the rhombohedral Au2In3Sn(10-11) surface (space group R-3m) (thickness t = 12.0 Å) was studied in DFT (r2SCAN), where its electron work function equals 4.21 eV.
Within DFT (PBE), the trigonal MgZnSe2(11-20) surface (space group P3m1) (thickness t = 8.3 Å) is found to have a VBM depth below vacuum of 6.04 eV.
monoclinic Li2Au5 (space group C2/m) was studied in DFT (PBEsol), where its volume per atom equals 16.2 Å^3/atom.
the orthorhombic PtNiGe2(1 0 0) surface (space group Pmn2_1) (thickness t = 3.6 Å) was studied in DFT (PBEsol), where its electron work function equals 4.96 eV.
The (11-20) surface of ScAl2P3 (space group P-6m2) (3.6 Å film) was studied in DFT (PBEsol), where its CBM depth below vacuum equals 4.64 eV.
The (110) surface of BN (space group F-43m) (10.2 Å film) was studied in PBE0@PBE, where its VBM depth below vacuum equals 7.93 eV.
Within PBEsol+D3(BJ), a freestanding sheet of rhombohedral BiSbSTe2 (space group R3m) (number of layers: 1) (remark: doubtful) is found to have a VBM depth below vacuum of 4.79 eV.
Within DFT-LDA, a neutral selenium-site vacancy in a sheet of Ge2SSe (cell size N_atoms = 32) is found to have a CBM depth below vacuum of 3.83 eV.
the alpha-quartz SiO2(0001) surface (space group P3_221) (thickness t = 5.5 Å) was studied in DFT (r2SCAN), where its mean nearest-neighbour distance equals 1.567 Å, its slab thickness between the outermost nuclei equals 4.515 Å and its minimum interatomic distance equals 1.514 Å.
Within PET-OMat-S (machine-learned potential), PtNiSi2 (space group Pmn21) is found to have a heat of formation of -0.55 eV/atom.
In2GaAsSb2 (space group Imm2) was studied in PBE+D3, where its volume per atom equals 31.4 Å^3/atom.
tetragonal FeRu (space group P4/mmm) was studied in DFT (PBE) (remark: doubtful), where its near-Fermi-level density of states (DOS, window half-width ≈ 0.2 eV) equals 1.339 states/eV per atom and its average electron speed at the Fermi level equals 4.474 10⁵ m/s.
Within DFT-LDA, monoclinic CuGaI4 (space group C2/m) is found to have a volume per atom of 29.2 Å^3/atom. As measured, CuGaI4 (I-4) has a volume of 35.91 Å³/atom (diffraction).
Within r²SCAN+rVV10, a neutral tellurium-site vacancy (next to 3 Sb and 3 Sc) in rhombohedral ScGeSbTe4 (space group R3m) (cell size N_atoms = 28) (remark: doubtful) is found to have a near-Fermi-level density of states (DOS, window half-width ≈ 0.4 eV) of 0.239 states/eV per atom.
A (110) film of Y2Si2O7 (about 11 Å thick) was studied in HSE06@PBE, where its CBM depth below vacuum equals 1.78 eV.
The (111) surface of AuCu3-type YIn3 (space group Pm-3m) (10.5 Å film) was studied in DFT (PBE) (remark: doubtful: it includes the strain energy of another functional's geometry), where its specific surface energy equals 0.61 J/m2.
Within DFT (r2SCAN), the hexagonal HgZnS2(10-10) surface (space group P6_3mc) (thickness t = 3.4 Å) is found to have a VBM depth below vacuum of 5.64 eV.
tetragonal WGe2 (space group I4/mmm) was studied in DFT (r2SCAN), where its near-Fermi-level density of states (DOS, window half-width ≈ 0.4 eV) equals 0.232 states/eV per atom.
Within r²SCAN+D3(BJ)-ATM, the rhombohedral Cd4S3Te(11-20) surface (space group R-3m) (thickness t = 9.7 Å) is found to have a near-Fermi-level density of states (DOS, window half-width ≈ 0.2 eV) of 0.138 states/eV per atom.
A freestanding sheet of monoclinic Zr2S2SeTe (space group Pm) (2 monolayers) was studied in PBE+D3(BJ), where its mean nearest-neighbour distance equals 2.629 Å, its vertical distance between the top and bottom atoms equals 9.479 Å and its average interlayer distance d equals 6.144 Å.
Neutral antisite niobium on the tantalum sublattice in monoclinic TiTaNbC3 (space group P2/m) (24-atom cell, chemical potentials of the pure elements) was studied in optB88-vdW (remark: doubtful: it includes the strain energy of another functional's geometry), where its defect formation energy equals 0.23 eV.
An indium atom occupying a tungsten lattice site (site 1 of 2) in trigonal NbW2MoS8 (space group P3m1) (1 out of 6) was studied in PBE+D3(BJ), where its substitution energy E_sub equals 4.63 eV.
Within DFT (PBEsol), wurtzite CdS (space group P63mc) is found to have a heat of formation of -0.62 eV/atom. In the lab, it shows a formation enthalpy of -161.9 kJ/mol (greenockite, 298.15 K).
Within WC, a gallium atom occupying a tin lattice site in kesterite-type Cu2ZnSnS4 (1 out of 4) (remark: doubtful) is found to have a theoretical widest band gap in the vicinity of the Fermi level of 0.263 eV.